Simulation summary

| Crystal | Symmetry | System | expt. | Method | Remark | Result |
|---|---|---|---|---|---|---|
| Pb2Bi2S5 | - | sheet | - | TASK | - | ionization energy 6.38 eV |
| NbNi2 | Immm | - | - | RPA@r2SCAN | - | ΔEf -0.21 eV per atom |
| InGaSSe2 | - | sheet, two layers, parallel, Se over In | - | r2SCAN+D3(BJ) | doubtful: the k-mesh, or the interpolation on it, may be too coarse | workfunction 4.00 eV |
| ordered Cd0.75Mg0.25Se0.5S0.5 | R3m, rhombohedral | superlattice, 4/4 stacking | - | PBEsol | - | ΔEf -0.76 eV per atom |
| Zr2Fe3W | R-3m, rhombohedral | - | - | PBEsol+DMFT | - | largest long-lived d-shell local moment in the paramagnetic state 0.805 Bohr magnetons; highest instantaneous on-site magnetic moment of the d electrons 1.986 Bohr magnetons; quasiparticle mass enhancement 1/Z 1.849 |
| LiBaCaCuO4 | Pmm2, orthorhombic | superlattice, 2/2 stacking | - | r2SCAN | - | volume 13.4 Å³ per atom |
| ordered AmOBr0.5Cl0.5 | P4mm, tetragonal | superlattice, 1/1 stacking | - | r2SCAN | doubtful | N(E) within ~0.4 eV of EF 0.779 states/eV per atom; spin polarisation near the Fermi level 100 % |
| MgPtAl | P63/mmc, hexagonal | - | - | BEEF-vdW | - | volume 16.5 Å³ per atom |
| MgTaPtAu | P4/mmm, tetragonal | superlattice, 2/2 stacking | - | MACE-MPA-0 (machine-learned potential) | - | elastic stiffness coefficient c44 86.77 GPa; Poisson's ratio (Voigt–Reuss–Hill average) 0.320; polycrystalline longitudinal sound velocity 3.801 km/s; vt (polycrystal) 1.957 km/s; θD from elastic constants 254.5 K |
| L12 SnNi3 | Pm-3m | - | SnNi3 (MgCd3 type, P63/mmc): formation enthalpy -24.6 kcal/mol, or -0.267 eV/atom (298 K) | r2SCAN+rVV10 | - | ΔEf -0.17 eV per atom |
| zircon-type lutetium vanadate | I41/amd, tetragonal | - | density 6.23 g/cm³ (zircon type), a = 7.025, c = 6.235 Å (powder) | r2SCAN | - | ρ 6.248 g cm⁻³; mean distance to the closest neighbouring atom 1.800 Å; a 7.033 Å; unit-cell parameter c 6.230 Å; mean Lu–neighbor distance (8 nearest neighbors) 2.331 Å |
| Ni2GaSnAl | P2/m | 1 + 1 superlattice | - | PET-OMat-S (machine-learned potential) | - | volume 15.4 Å³ per atom |
| Pd2AuZn | P4/mmm | - | - | RPA@r2SCAN | - | ΔEf -0.38 eV per atom |
| ordered Ta3Al0.5Ga0.5 | Amm2, orthorhombic | superlattice, 1/1 stacking | - | PET-OMAD-S (machine-learned potential) | - | B0 176 GPa |
| ordered Sr0.5Ca0.5Ir | Pmc21, orthorhombic | - | - | PET-OMAD-S (machine-learned potential) | - | VRH shear modulus G 24.70 GPa; E_VRH 66.17 GPa; largest normal-mode wavenumber at the simulation cell's Brillouin-zone center 278.1 cm^-1; Poisson's ratio (Voigt–Reuss–Hill average) 0.339; polycrystalline longitudinal sound velocity 3.498 km/s; vt (polycrystal) 1.725 km/s |
| Pd5Pt5Ru2 | Pmmm, orthorhombic | superlattice, 1/1 stacking | - | SevenNet-0 (machine-learned potential) | - | ΔEf 0.07 eV per atom |
| V3Mo3Sn2 | R32 | 1 + 1 superlattice | - | TPSS | - | N(E) within ~0.4 eV of EF 0.578 states/eV per atom |
| CrFeCoRu | I-4m2, tetragonal | superlattice, 1/1 stacking | - | OFR2 | doubtful: it includes the strain energy of another functional's geometry | ΔEf 0.11 eV per atom |
| FeCoRuGe | P3m1 | 3 + 3 superlattice | FeCoRuGe (F-43m): saturation moment per atom 1.25 μB (5 K, isothermal magnetisation) | PBEsol | - | total magnetic moment per atom 1.18 μ_B/atom |
| AgAuIn2 | P21/c | 2 + 2 superlattice | - | r2SCAN | - | N(E) within ~0.4 eV of EF 0.311 states/eV per atom |
| Cu2Zn2Ge | P-3m1, trigonal | - | - | MACE-MPA-0 (machine-learned potential) | - | elastic stiffness coefficient c44 29.76 GPa; largest normal-mode wavenumber at the simulation cell's Brillouin-zone center 204.2 cm^-1; Poisson's ratio (Voigt–Reuss–Hill average) 0.362; polycrystalline longitudinal sound velocity 4.109 km/s; vt (polycrystal) 1.912 km/s; θD from elastic constants 259.0 K |
| TiPtSi | Pnma | - | - | WC | doubtful: it includes the strain energy of another functional's geometry | ΔEf -1.07 eV per atom |
| HfRuSi | P-6m2, hexagonal | - | - | r2SCAN | - | ρ 10.69 g cm⁻³; mean distance to the closest neighbouring atom 2.580 Å; a 4.205 Å; unit-cell parameter c 3.120 Å; mean Si–neighbor distance (3 nearest neighbors) 2.428 Å |
| Ge2HfZrO6 | Pm | 1 + 1 superlattice | - | PBEsol | - | volume 14.0 Å³ per atom |